Calculated properties

Compound  Symmetry  System  Method  V/N [Å^3/atom]  expt.
C7Ge4Si  P3m1  -  GFN1-xTB (tight binding)  11.4  -
hexagonal RuB  P6$_3$/mmc  -  PBEsol  9.9  -
tetragonal Sr$_4$GeSe$_5$  I4  -  PBEsol  28.6  -
Pt3Pd3Ge2Si  P-6  -  r2SCAN  15.1  -
tetragonal SrCuGa$_3$  I4mm  -  r2SCAN  19.6  -
trigonal Ba$_2$Al$_2$Se$_5$  P-3m1  -  SevenNet-l3i5+D3(BJ) (machine-learned potential)  29.9  -
orthorhombic NiB  Pnma  -  HSE06  7.9  NiB (Cmcm): volume = 8.02 Å³/atom (diffraction)
tetragonal Cs$_2$NaNbSe$_4$  I-42m  -  MS1  36.8  -
D022 NbAl$_3$  I4/mmm  biaxially strained by -2.4% in the (110) plane  PBEsol  15.0  -
Zn2STe  R3m  -  r²SCAN+D3(BJ)  23.5  -
tetragonal CuAlCl$_4$  I-4  -  PBEsol0  25.0  CuAlCl4 (Pna21): volume = 25.06 Å³/atom (293 K, diffraction)
monoclinic Li$_2$LaYSe$_4$  P2/m  -  MACE-MPA-0 (machine-learned potential)  24.8  -
cubic Ni$_4$In$_7$Sn  P-43m  -  HSE06  19.6  -
orthorhombic NaVTe$_3$  C222$_1$  -  r2SCAN  30.3  -
tetragonal ordered ZnS$_{0.75}$Se$_{0.25}$  P-4m2  under an applied pressure of 16 GPa  Stillinger-Weber (force field)  18.4  -
tetragonal BaInN  P4/nmm  -  r2SCAN  24.0  -
tetragonal Au$_2$InBS$_4$  I-4  -  PET-OMat-S (machine-learned potential)  20.3  -
tetragonal XeF$_2$  I4/mmm  under an applied pressure of 6 GPa  vdW-DF3-opt1  16.7  -
monoclinic Nb$_3$VC$_2$Si$_2$  Pm  -  HSEsol+SOC  12.9  -
CsBeBr3  Cmc21  -  MS1  36.6  -
trigonal Ru$_3$CuAl$_2$  P3m1  -  PBEsol  13.6  -
Na2TlNbO4  I-42m  -  r²SCAN+D3(BJ)  16.1  -
Mg2PtPd  P4/mmm  -  HSE06  15.6  -
Zr$_2$InN MAX phase  -  biaxially strained by +0.75% in the (0001) plane  PET-OMat-S (machine-learned potential)  17.9  -